compound & space group & system & theory & calculated electronic band gap [eV] & experiment \\
\hline
ilmenite-type ZnSnO3 & R-3 & - & PBEsol & 1.39 & band gap = 3.7 eV (powder, optical absorption) \\
Ca3PtAl3Sn2 & P-62m & (10-10) facet, 6.3-Å-thick slab & r2SCAN+SOC & 0.00 & - \\